Formula  Space group  Method  Average volume per atom [Å³/atom]  experimental value
hexagonal KZn4SbO7  P63mc, No. 186  r2SCAN  12.5  volume 12.50 Å³/atom (293 K, diffraction)